{"compound": "PbTe", "space_group": "Fm-3m", "method": "r2SCAN+rVV10", "atomic volume [Å³/atom]": 34, "experimental value": "volume = 33.36 Å³/atom (120 K, diffraction)"}
{"compound": "fcc In", "method": "r²SCAN", "atomic volume [Å³/atom]": 26, "experimental value": "In (I4/mmm): volume = 26.02 Å³/atom (diffraction)"}
{"compound": "P2Se5", "space_group": "Fdd2", "system": "+1.2% biaxial strain in the (100) plane", "method": "PET-OMAD-S (machine-learned potential)", "atomic volume [Å³/atom]": 28, "experimental value": "unstrained P2Se5 (P21/c): volume = 26.97 Å³/atom (295 K, diffraction)"}
{"compound": "monoclinic AlIn3Sb3As", "space_group": "Pm, monoclinic", "method": "PBE+D3(BJ)", "atomic volume [Å³/atom]": 32}
{"compound": "orthorhombic Al2GaP3", "space_group": "Imm2, orthorhombic", "method": "PBEsol", "atomic volume [Å³/atom]": 20}
{"compound": "orthorhombic TiCaO3", "space_group": "Pnma, orthorhombic", "method": "LDA", "atomic volume [Å³/atom]": 11, "experimental value": "volume = 11.18 Å³/atom (298 K, diffraction)"}
{"compound": "orthorhombic Al4P2AsN", "space_group": "Pmm2, orthorhombic", "system": "P = 1.5 GPa", "method": "LDA", "atomic volume [Å³/atom]": 17}
{"compound": "tetragonal NbAs", "space_group": "I41md, tetragonal", "method": "SevenNet-0 (machine-learned potential)", "atomic volume [Å³/atom]": 18, "experimental value": "volume = 17.39 Å³/atom (diffraction)"}